Simulation summary

formula  symmetry  case  method  remark  result  experiment
Hf₂SiN₄  Pm  -  revTPSS  doubtful  effective mass of electrons 0.51 mₑ  -
α-LiAlO2  R-3m  -  SevenNet-0 (machine-learned potential)  -  E_f -2.8 eV atom⁻¹  LiAlO2 (phase not stated): formation enthalpy = -1190 kJ/mol (298 K)
strontium titanate (SrTiO₃)  R3m  -  GW (G0W0@PBE)  -  theoretical smallest direct gap 3.944 eV  SrTiO3 (cubic perovskite): smallest direct gap = 3.75 eV (298 K, Gamma-Gamma)
VTi₂NbSi₈  Amm2  -  PET-OMAD-S (machine-learned potential)  -  lowest zone-center optical phonon frequency (negative if imaginary) 133.1 cm^-1  -
ordered GaTe₀.₅Se₀.₅  R3m  -  DFT (LDA)  -  E_f -0.4 eV atom⁻¹  -
α-quartz silica  -  +2.25% (0001) biaxial strain  Tersoff (force field)  -  total energy per atom referenced to zero strain 4.514 meV atom⁻¹; mean in-plane stress (negative in compression) 2.350 GPa  -
ordered Ta₁.₅Nb₀.₅O₅  Pm  sheared by +4.5% between the [100] and [001] axes  DFT (PBE)  doubtful: the differences between the cells may be largely numerical noise or rounding  effective mass of electrons 0.65 mₑ  -
Pt₄CuAl₁₀  I4/mmm  -2.4% [110] uniaxial strain  SevenNet-l3i5 (machine-learned potential)  -  mean atomic volume 17 A^3/atom  -
platinum monogermanide (PtGe)  P2₁3  -  DFT (PBEsol)  -  density 13.84 g/cm^3; mean NN distance 2.562 Å; cell length a 5.046 Å; average nearest-neighbor distance at the 13-coordinate Pt site 2.943 Å  -
ordered Mg₀.₂₅Zn₀.₇₅O  I-42m  +0.75% (001) biaxial strain  DFT (PBE)  -  out-of-plane strain ε⊥ for the (001) orientation -1.114 %  -
Ni₂V₂N  P4/mmm  -  DFT (PBEsol)  -  lowest zone-center optical phonon frequency (negative if imaginary) 76.52 cm^-1  -
zinc metasilicate (ZnSiO₃)  Imm2  initial space group Imm2  DFT (r2SCAN)  without LO-TO splitting  highest optical phonon frequency at Γ 904 cm^-1  -
CoRh2O4  Fd-3m  -  DFT (r2SCAN)  -  largest local magnetic moment (spin contribution) 2.574 μB  ordered moment = 3.11 μB (cubic spinel, for Co, 4 K, neutron powder diffraction)
NiAuSn8  C222  -2.25% uniaxial strain along [010]  DFT (PBE)  -  DOS within ~0.2 eV of EF 0.367 states/eV per atom  -
Hf₃Zr₂O₄N  R3m  -  DFT (PBEsol)  -  DOS within ~0.2 eV of EF 0.423 states/eV per atom  -
WMo₂VSe₈  P-6m2  +0.5% (0001) biaxial strain  rVV10  -  total magnetic moment per atom 0.1 μB/atom  -
cubic silver oxide  Pn-3m  +1.6% axial strain along [110] at fixed cross-section  DFT (PBE)  -  total energy per atom referenced to zero strain 0.843 meV atom⁻¹; stress along the uniaxial loading direction (positive for tension) 1.122 GPa  -
NaScSe2  R-3m  -  hybrid DFT (HSE06)  -  theoretical smallest direct gap 3.047 eV  -
thallium tetrafluoroaluminate (TlAlF₄)  I4/mcm  -  DFT (PBEsol)  -  cell length a 5.088 Å; c 12.70 Å; density 6.207 g/cm^3; mean NN distance 1.986 Å; shortest Tl nearest-neighbor distance 2.900 Å  a = 5.142, c = 12.807 Å (diffraction); TlAlF4 (phase not stated): density = 6.1 g/cm³
NbSnO₄  P2/c  -  DFT (PBEsol)  -  theoretical VBM–CBM gap 0.0 eV  -
SnSTe  R3m  -  DFT (PBEsol)  -  E_f -0.1 eV atom⁻¹  -
Ag3In3Sn2  Pmm2  at 2 GPa  DFT (r2SCAN)  -  mean atomic volume 23 A^3/atom  -
As3N5  Imm2  +2.4% biaxial strain in the (100) plane  DFT (PBEsol)  -  directional harmonic mean hole mass ⟨1/mh*⟩⁻¹ 1.407 mₑ; total energy per atom referenced to zero strain 5.167 meV atom⁻¹; mean in-plane stress (negative in compression) 3.082 GPa  -
Au2WS4  P-42m  -3% uniaxial strain along [110]  PBE+D3(BJ)  -  cell length a 5.683 Å; c 5.167 Å; density 7.033 g/cm^3; mean NN distance 2.326 Å; shortest center-to-vertex distance in the W coordination polyhedron 2.271 Å; maximum distance from W to its first-shell neighbors 2.271 Å  -
4H-zinc sulfide  -  +0.8% (10-10) biaxial strain  PBE+D4  -  effective mass of electrons 0.18 mₑ  unstrained ZnS (phase not stated): electron mass = 0.28 m_e (at Γ)
ordered Ga₀.₇₅Al₀.₂₅As  Pmm2  -  HSE06@PBE  -  theoretical VBM–CBM gap 1.5 eV  Ga0.75Al0.25As (alloy, F-43m): band gap = 1.81 eV (film, 300 K, direct, reflectivity)
wurtzite beryllium telluride  -  -  HSE06@PBE  -  theoretical VBM–CBM gap 2.8 eV  BeTe (F-43m): band gap = 2.8 eV (indirect)
Ta₂NbW₂C₅  C2/m  +0.75% [001] uniaxial strain  DFT (r2SCAN)  -  cell length a 10.40 Å; unit-cell edge length b 3.121 Å; c 7.723 Å; density 13.42 g/cm^3; mean NN distance 2.181 Å; shortest center-to-vertex distance in the W coordination polyhedron 2.144 Å  -
ordered Sc₀.₅Ga₀.₅N  C2  -  PET-MAD-S 1.6 (machine-learned potential)  -  E_f -1.2 eV atom⁻¹  -
TiZr₂O₆  I4/mmm  -  DFT (PBEsol)  -  theoretical smallest direct gap 1.497 eV  -
Ga₂ScInO₆  R3  -2% (0001) biaxial strain  PET-OMat-S (machine-learned potential)  -  mean atomic volume 11 A^3/atom  -
ferroelectric orthorhombic zirconia  -  -  HSE06@PBE  -  theoretical smallest direct gap 6.060 eV  ZrO2 (monoclinic, P21/c): smallest direct gap = 5.3 eV (electron energy loss spectroscopy)